When intermetallic EuNiIn4 (Cmcm) is calculated with r²SCAN, the bulk modulus is 62 GPa.

We ran r²SCAN on the L10 MnPd(101) surface (P4/mmm) and found that its surface energy is 1.58 J/m².

We ran r2SCAN+U on Ba3Mo2O8 (barium molybdenum oxide) (C2) and found that its shear modulus is 25 GPa and its Young's modulus is 65 GPa.

When Cu2NiTeO6 (I212121) is calculated with r2SCAN+U, the largest atomic moment is 1.68 μB, the magnetisation is 0.11 T and the lead of parallel spins over the best other order is -10 meV per magnetic atom.

We ran r2SCAN+rVV10 on the (120) surface of Cu2ZnSiS4 (Pmn21) and found that its surface energy is 0.50 J/m².

We ran r2SCAN+rVV10 on Rb3HTe (Pm-3m) and found that its formation energy is -0.86 eV per atom.

We ran the RPA on the spins' coupling (on r2SCAN+U's orbitals) on mullite-type Bi2Fe4O9 and found that its lead of parallel spins by the RPA is -199 meV per magnetic atom.

When AgAlSnTe4 (silver aluminum tin telluride) (I-4) is calculated with r2SCAN+rVV10, the net magnetic moment is 0.00 μB per atom.

When Mn5Ir (Cmmm) is calculated with SCAN, the volume is 13.6 Å³ per atom.

We ran r²SCAN on Y5Mo2O12 (yttrium molybdenum oxide) (C2/m) (remark: the magnetic order is undecided) and found that its net magnetic moment is 0.05 μB per atom.

When (ClOF2)(PF6) (Pna21) is calculated with r2SCAN+rVV10, the shear modulus is 7 GPa and the Young's modulus is 20 GPa.

When the C15b HfNi5(110) surface is calculated with r²SCAN, the surface energy is 2.43 J/m².

We ran HSE on K2NiF4-type K2CoF4 (I4/mmm) and found that its formation energy is -2.75 eV per atom.

We ran r²SCAN on the intermetallic MnPtAl(10-12) surface (P63/mmc) and found that its surface energy is 1.55 J/m².

We ran r2SCAN+rVV10 on AgCdInPo3 (Cm) and found that its bulk modulus is 38 GPa.

When YFeCo3B (P6/mmm) is calculated with r²SCAN, the volume is 12.6 Å³ per atom.

When ZrCrAs (P-62m) is calculated with r²SCAN, the formation energy is -0.75 eV per atom.

We ran r²SCAN on cristobalite-like boron orthophosphate and found that its volume is 10.5 Å³ per atom. When it is measured, the volume is 10.38 Å³/atom (diffraction).

When Nb3AlC2 (P63/mmc) is calculated with GGA-PBEsol, the bulk modulus is 215 GPa.

When Y2Ni2Ga7Ge (yttrium nickel gallium germanide) (I4mm) is calculated with r²SCAN, the formation energy is -0.55 eV per atom.

When titanium disulphide (P-3m1) (no spin) is calculated with r²SCAN, the calculated least direct gap is 0.64 eV.

We ran r²SCAN on the (210) surface of Ni4TiGeO8 (F-43m) (remark: may be polar) and found that its surface energy is 1.67 J/m².

When the Al3BC3(20-21) surface (P63/mmc) is calculated with r²SCAN (remark: may be polar), the surface energy is 1.96 J/m².

When In2Cr3O8 (indium chromium oxide) (C2/m) is calculated with HSE (remark: the magnetic order is undecided), the net magnetic moment is 0.00 μB per atom.